Computed values

Within an optimally tuned hybrid with spin-orbit coupling, CuSi₂P₃ in Cc is found to have a theoretical band gap of 0.95 eV.
MnW₁₆ReS₃₆ in Pm was studied in HSE06 hybrid DFT, where its theoretical band gap equals 0.74 eV.
Within HSE06 hybrid DFT, Hf₃N₄ in C2/m is found to have a theoretical band gap of 1.89 eV. In experiments on Hf3N4 (I-43d), the band gap is 1.8 eV (at an unstated temperature, by x-ray absorption and emission).
Li₇Be₄Mo₉Si₁₄N₃₆ in Cm was studied in r2SCAN+rVV10, where its theoretical band gap equals 0.00 eV.
CaPb₂Bi₂ in R-3m was studied in DFT (PBEsol), where its theoretical band gap equals 0.00 eV.
Within G0W0 with spin-orbit coupling, Cd₂Al₂S₅ in P-3m1 is found to have a theoretical band gap of 2.54 eV.
Within HSE06 hybrid DFT, AgGePH₃Br₃ in R3m is found to have a theoretical band gap of 2.26 eV.
Within HSE06 hybrid DFT, TaGe₂ in P6₂22 is found to have a theoretical band gap of 0.00 eV. Measurements on it find a band gap of 0 eV (C40, a metal, no gap).
Within r2SCAN+rVV10, NaSr₃GaSbAsTe₂ in P2₁/c is found to have a theoretical band gap of 1.35 eV.
Within HSE06 hybrid DFT, CsLiCa₂Re₂O₁₀ in Cmcm is found to have a theoretical band gap of 3.21 eV.
Within r2SCANh, HgCdP8 in P-1 is found to have a theoretical band gap of 1.35 eV.
Within r2SCAN+rVV10, NaTl₅Sr₉O₁₂ in P31m is found to have a theoretical band gap of 2.08 eV.
Within HSE06 hybrid DFT, Mg₂Al₂S₅ in P-3m1 is found to have a theoretical band gap of 2.94 eV.
Within r2SCANh, NaCa₇W₈O₃₁F in P1 is found to have a theoretical band gap of 4.99 eV.
Sr₄Ce₄O₁₁(O₂) in Pm was studied in HSE06 hybrid DFT, where its theoretical band gap equals 4.04 eV.
ErCuZn₂O₄ in P-3m1 was studied in HSE06 hybrid DFT (remark: 4f levels left out), where its theoretical band gap equals 2.87 eV.